DFT results

1. 2H-SnS₂ (P-3m1, #164), structure relaxed with r2SCAN+rVV10: an optimally tuned hybrid with spin-orbit coupling theoretical min. direct gap 2.94 eV [lab value: smallest direct gap 2.88 eV (optical measurement)]
2. nantokite (CuCl): optB88-vdW orientation-averaged shear modulus G 7.77 GPa, Young's modulus of a randomly oriented polycrystal 22.2 GPa, isotropic Poisson's ratio 0.429, second-order elastic constant C11 58.3 GPa, second-order elastic constant C12 49.1 GPa, second-order elastic constant C13 49.1 GPa [lab value: shear modulus 8.9 GPa, Young's modulus 24.8 GPa, Poisson's ratio 0.396 (zincblende, Hill average from single-crystal stiffnesses, ultrasonic pulse), C11 45.4 GPa (cubic, single crystal, 298 K), C12 36.3 GPa (cubic, single crystal, 298 K)]